DFT-r2SCAN gives rock-salt AgCl (biaxially strained by +0.8% in the (111) plane) (remark: without LO-TO splitting) a top zone-centre optical mode of 123 1/cm. In the lab, unstrained AgCl (Fm-3m) shows a highest zone-centre phonon of 105 cm⁻¹ (290 K, far-infrared reflection).
PET-OMat-S (machine-learned potential) gives ThBi$_2$ (P4/nmm) (remark: without LO-TO splitting) a top zone-centre optical mode of 108 1/cm.